Computed values

Crystal  Space group  Case  Functional  Remark  Calculated Eg (direct) [eV]  experiment
AgO₄I  I4̄2m  +1% (001) biaxial strain  HSE06+D3(BJ)  -  2.315  -
ordered In₀.₅Ga₀.₅N  P4̄m2  -  PBE0@PBE  -  1.965  In0.5Ga0.5N (alloy, wurtzite, P63mc): band gap = 1.75 eV (film, 295 K, optical absorption)
SrGaGeH  P3m1  -  WC  -  0.252  -
rutile GeO₂  -  -1% (001) biaxial strain  hybrid DFT (HSE06)  -  3.294  unstrained GeO2 (rutile, P42/mnm): band gap = 4.68 eV (10 K, optical absorption)
ordered Mg₀.₅Zn₀.₅F₂  I4₁/amd  -  HSE06@PBE  -  6.602  -
KAgCl₂ (potassium silver chloride)  P3̄m1  lattice fixed to that of RbAgCl₂  rSCAN  -  3.067  -
Pb₂ZrTiO₆ (lead zirconium titanium oxide)  R3m  -  PBEsol0  doubtful: the step to a band edge, which was taken from another method's bands, may not hold here  4.979  -
PbCdSe₂ (lead cadmium selenide)  R3̄m  -  hybrid DFT (HSE06)  -  1.307  -